Calculated properties

AlAsIn2Sb2 (No. 6), +1% biaxial strain in the (010) plane | DFT (PBE) | unit cell dimension a 7.858 angstrom | unit-cell edge length b 4.450 angstrom | lattice parameter c 11.12 angstrom | mass per unit volume 4.913 g cm⁻³ | average distance from each atom to its closest neighbor 2.683 angstrom | minimum distance from Al to its nearest neighbors 2.602 angstrom
TaPbSe2 (P-6m2) | DFT-LDA | unit cell dimension a 3.397 angstrom | lattice parameter c 9.290 angstrom | mass per unit volume 9.766 g cm⁻³ | average distance from each atom to its closest neighbor 2.672 angstrom | minimum distance from Ta to its nearest neighbors 2.566 angstrom | maximum first-shell bond length around tantalum 2.566 angstrom [measured: a = 3.447, c = 9.353 Å (295 K, powder X-ray diffraction)]
GeN8Si5 (No. 6) | DFT (PBEsol) | unit cell dimension a 7.677 angstrom | unit-cell edge length b 2.938 angstrom | lattice parameter c 7.701 angstrom | mass per unit volume 3.581 g cm⁻³ | average distance from each atom to its closest neighbor 1.742 angstrom | angle β between the conventional lattice vectors a and c 119.8 deg
Co3SSeSn2 (No. 160) | DFT (PBEsol) | unit cell dimension a 5.320 angstrom | lattice parameter c 13.26 angstrom | mass per unit volume 8.047 g cm⁻³ | average distance from each atom to its closest neighbor 2.300 angstrom